| Compound | Space group | Case | Method | Remark | Result | experiment |
|---|---|---|---|---|---|---|
| C₁₂H₁₂N₂Te₂ | P-1, triclinic | at a pressure of 3 GPa | HSE06+D3 | - | calculated min. direct gap 1.984 eV | - |
| zirconia | P3₁21, trigonal | - | r2SCAN | - | calculated min. direct gap 5.145 eV | ZrO2 (monoclinic, P21/c): smallest direct gap 5.3 eV (electron energy loss spectroscopy) |
| Lu2C2N4O | C2/c | -0.5% biaxial strain in the (001) plane | HSE06 | - | calculated min. direct gap 5.146 eV; ΔE vs. the undeformed cell 0.507 meV per atom; mean in-plane stress σ∥ (positive = tensile) -1.186 GPa | - |
| MoF6 | P-31m | at 2 GPa | HSE06+D3 | - | calculated min. direct gap 6.022 eV | - |
| Ag₃AuCd₂O₈ | P-1, triclinic | - | DD-r2SCANH | - | calculated min. direct gap 1.992 eV | - |
| Ba₃As₂S₈ | P-3m1, trigonal | -0.75% (0001) biaxial strain | HSE06 | - | calculated min. direct gap 2.270 eV; hole effective mass mh* harmonically averaged over directions 0.723 m0; median optical transition energy 7.329 eV | - |
| ilmenite-type calcium stannate | - | - | TPSSh | - | calculated min. direct gap 4.555 eV | - |
| SiCl₃ | R-3, rhombohedral | -2.4% (0001) biaxial strain | HLE17 | - | calculated min. direct gap 5.986 eV | - |
| C₅₀H₅₆F₄N₄S₂ | P-1, triclinic | - | PBE0 | - | calculated min. direct gap 1.347 eV | - |
| C6H18N8O6S2 | P-1 | - | PBEsol+D3 | - | calculated min. direct gap 3.008 eV | - |
| K₂PbTa₂O₇ | I4/mmm, tetragonal | - | PBEsol | - | calculated min. direct gap 2.637 eV | - |
| Mg2Zn3Se5 | Imm2 | - | PBEsol | - | calculated min. direct gap 1.635 eV | - |
| ordered Cd₀.₄Hg₀.₆Te | I-4m2, tetragonal | - | r2SCANh | - | calculated min. direct gap 0.434 eV | - |
| C₄H₂₀B₄Cl₂N₂O₆ | P-1, triclinic | at a pressure of 1 GPa | rVV10 | - | calculated min. direct gap 3.814 eV | - |
| MgAgGaTe₃ | Cm, monoclinic | - | evGW0@PBEsol | - | calculated min. direct gap 1.121 eV | - |
| Ge₆SSe₄Te | Cm, monoclinic | - | HSE06 | - | calculated min. direct gap 0.662 eV | - |
| ordered Hg₀.₂₅Cd₀.₇₅Se₀.₅Te₀.₅ | P3m1, trigonal | - | r2SCANh | - | calculated min. direct gap 0.629 eV | - |
| K2TeI6 | I4/m | - | WC | - | calculated min. direct gap 1.849 eV | - |
| PbSnZnSe₃ | P3m1, trigonal | - | B3LYP | - | calculated min. direct gap 2.171 eV | - |
| LiVRuSi | F-43m | on the lattice of LiTaRuSi | HSE06 | - | calculated min. direct gap 1.447 eV | - |
| carbon diselenide | Cmce, orthorhombic | - | HSE06 | - | calculated min. direct gap 2.814 eV | - |
| C4H9As7 | P21/m | - | HSE06+D3(BJ) | doubtful | calculated min. direct gap 0.385 eV | - |
| Fr₃KBr₄ | Cmmm, orthorhombic | uniaxial strain ε = +3% along [010] | r2SCAN | - | calculated min. direct gap 4.349 eV | - |
| Sc₂GeSe₄ | Fd-3m, cubic | - | GAM | - | calculated min. direct gap 0.962 eV | - |
| RhAsS | Pmn2₁, orthorhombic | - | evGW0@r2SCAN | - | calculated min. direct gap 1.669 eV; median optical transition energy 3.878 eV | - |
| Zr2Pd2InP | I-42d | - | HSE06 | - | calculated min. direct gap 0.726 eV | - |
| ordered BiSbS₀.₅Te₂.₅ | R3m, rhombohedral | uniaxial strain ε = +2% along [11-20] | HSE06+D3 | - | calculated min. direct gap 0.704 eV; ΔE vs. the undeformed cell 1.955 meV per atom; σ (uniaxial, tension positive) 1.121 GPa | - |
| SeBr₃ | Cm, monoclinic | at a pressure of 1 GPa | sX-LDA | - | calculated min. direct gap 2.023 eV | - |
| LiCuBi₂Se₄ | P2/m, monoclinic | - | GW (G0W0 from r2SCAN) | - | calculated min. direct gap 1.039 eV | - |
| Rh2O3(II)-type indium oxide | - | - | HSE06@PBE | - | calculated min. direct gap 2.405 eV | In2O3 (bixbyite, Ia-3): band gap 2.93 eV |
| Sr2Ca2Sb2S | I4/mmm | +6.75% shear strain between [001] and [110] | WC | - | calculated min. direct gap 1.051 eV | - |
| SnPSe | Pnna | - | HSE06 | - | calculated min. direct gap 2.129 eV | - |